Calculated properties

ZnAl (P6₃/mmc, no. 194)
functional: GGA-PBEsol
calculated band gap: 0.00 eV

LaPd3 (I4/mmm)
functional: r²SCAN
calculated band gap: 0.00 eV
measured: LaPd3 (Pm-3m): band gap = 0 eV (a metal, no gap)

GaSe (C2/m, no. 12)
functional: r2SCAN+rVV10
calculated band gap: 2.02 eV
measured: GaSe (P-6m2): band gap = 2.0 eV (300 K)

Ca₅Sb₂O₂ (P4/mmm, no. 123)
functional: r2SCAN+rVV10
calculated band gap: 1.10 eV

RbNbO3 (Pm-3m)
functional: HSE
calculated band gap: 2.76 eV

SrP₃ (C2/m, no. 12)
functional: r²SCAN
calculated band gap: 0.00 eV

KPt₃(CN)₇ (C222₁, no. 20)
functional: HSE
calculated band gap: 2.29 eV

Y₃SeI₂ (R3̄m, no. 166)
functional: r2SCAN+rVV10
calculated band gap: 0.00 eV